- Pb4Sn4Se2TeS5 [Immm]: DFT (PBEsol) shear modulus (Hill average) 30.52 GPa, Young's modulus (Hill average) 77.67 GPa, highest zone-centre vibration of the computed cell 223.0 cm⁻¹, Poisson's ratio (Hill average) 0.272, longitudinal speed of sound in a polycrystal 3.762 km/s, transverse speed of sound in a polycrystal 2.104 km/s
- ReWS4 [Cm, monoclinic]: r2SCAN+D3(BJ) volume 18 Å³ per atom
- SnGeBi2Se5 (010) surface [Cm, monoclinic], thickness t = 8.7 Å: HISS+SOC theoretical smallest direct gap 0.667 eV
- Sn2Pd2La (010) surface [C2/m, monoclinic], thickness t = 3.4 Å: PET-OMat-S (machine-learned potential) surface energy 1.1 J/m²
- wurtzite-stannite ZnCu2GeS4, Bi substituting for S (site 1 of 3), 1/16 substitution: hybrid DFT (HSE06) theoretical widest gap near the Fermi level 0.716 eV, theoretical gap between filled and empty levels 0.716 eV, net spin moment of the cell 1 μB, largest spin moment on one atom 0.234 μB [experiment: undoped ZnCu2GeS4 (Pmn21): band gap 2.02 eV (300 K, polarized absorption)]
- In2Ti4C (001) surface [I41/amd, tetragonal], thickness t = 6.4 Å: DFT (r2SCAN) density of states within about 0.2 eV of the Fermi level 0.885 states/eV per atom
- Ta4Ir5Zn [P4/mmm], (110) surface, 8.1 Å film: DFT (PBEsol) work function 4.7 eV
- InPt4 [C2/c, monoclinic], Cd substituting for In, 1/6 substitution: DFT (r2SCAN) density of states within about 0.4 eV of the Fermi level 0.604 states/eV per atom
- Zn8Ag3La3 [C2/m, monoclinic], neutral Ag vacancy (next to 4 Ag and 4 Zn), relative to the pure elements, supercell of 28 atoms: hybrid DFT (HSE06) (remark: doubtful: it includes the strain energy of another functional's geometry) formation energy 1.4 eV
- Sr2Ni4GeSi [P-3m1], (10-10) surface, 3.5 Å film: GAM (remark: doubtful) density of states within about 0.2 eV of the Fermi level 1.060 states/eV per atom
- KBO2 [R-3c, rhombohedral], neutral O vacancy (4-fold site), relative to the pure elements, supercell of 48 atoms: DFT (PBEsol) formation energy 5.5 eV
- Au4Cu [I4/m], (100) surface, 9.6 Å film: hybrid DFT (HSE06) density of states within about 0.2 eV of the Fermi level 0.233 states/eV per atom
- ZnLaAsN (11-20) surface [R3m, rhombohedral], thickness t = 5.9 Å: r2SCAN+SOC (remark: doubtful: it includes the strain energy of another functional's geometry) surface energy 0.8 J/m²
- Pt3SeS5 [Cm, monoclinic]: r2SCAN+D3(BJ) theoretical smallest direct gap 0.954 eV
- CaZnCdTeO6 [R3]: AM05 (remark: doubtful: it includes the strain energy of another functional's geometry) energy of mixing from CaZn2TeO6 and CaCd2TeO6 in the R3 structure 30.90 meV/atom
- AlGaAg2Se4 [I-4, tetragonal], Zn substituting for Al, 1/4 substitution: DFT (LDA) theoretical widest gap near the Fermi level 0.545 eV, theoretical gap between filled and empty levels 0.000 eV
- Nb8Ta [I4/mmm, tetragonal]: SevenNet-l3i5 (machine-learned potential) volume 18 Å³ per atom
- BiLaLi2Se4 [P2/m, monoclinic], neutral Li vacancy (site 2 of 2), relative to the pure elements, supercell of 32 atoms: MACE-MPA-0 (machine-learned potential) formation energy 2.2 eV
- Sn4Pt2Mn (10-11) surface [R-3m, rhombohedral], thickness t = 11.1 Å: DFT (LDA) (remark: doubtful: it includes the strain energy of another functional's geometry) surface energy 1.1 J/m²
- In3Ir5 [Cmmm, orthorhombic]: PET-OMAD-S (machine-learned potential) shear modulus (Hill average) 72.29 GPa, Young's modulus (Hill average) 195.5 GPa, Poisson's ratio (Hill average) 0.352
- ordered In0.8Ga0.2Te (010) surface [Immm, orthorhombic], thickness t = 12.3 Å: hybrid DFT (HSE06) (remark: doubtful) density of states within about 0.2 eV of the Fermi level 0.270 states/eV per atom
- In2Pt4YCa (11-20) surface [P-6m2, hexagonal], thickness t = 4.5 Å: HSE12 work function 3.8 eV
- Ag5Cu [Amm2], (010) surface, 7.0 Å film: HSE12 density of states within about 0.2 eV of the Fermi level 0.257 states/eV per atom
- Al3Ru4Mo [I4/mmm, tetragonal], Ir substituting for Ru, 1/16 substitution: DFT (PBEsol) substitution energy -0.5 eV